Computed values

[HSE] arsenolite (As4O6) (Fd-3m): theoretical direct band gap = 5.47 eV, theoretical SOC-corrected band gap = 5.37 eV; vs lab value: band gap = 4.0 eV (senarmontite type)
[HSE] Ge2SeS (Pmc2_1, no. 26): theoretical direct band gap = 1.63 eV, theoretical SOC-corrected band gap = 1.58 eV, density = 4.63 g/cm^3, energy relative to competing phases = 63 meV per atom; vs lab value: Ge2SeS (alloy, Pnma): smallest direct gap = 1.38 eV (polarised absorption and photoreflectance), band gap = 1.38 eV (polarised absorption and photoreflectance)